DFT results

Formula	Space group	System	Theory	Average volume per atom [Å3/atom]	lab value
thortveitite-type In2Ge2O7	C2/m	at 3 GPa	GGA-PBEsol	12.8	In2Ge2O7 (C2/m) at ambient pressure: volume 12.54 Å³/atom (diffraction)
ordered Sn0.25Ge0.75	P-4m2	-	revPBE	27.5	-
ordered Sn1.5Ge0.5C	Cm	-	GGA-PBEsol	19.4	-
Zr3VC4	Pm-3m	(110)-plane biaxial strain: -2%	PET-OMat-S (machine-learned potential)	11.8	-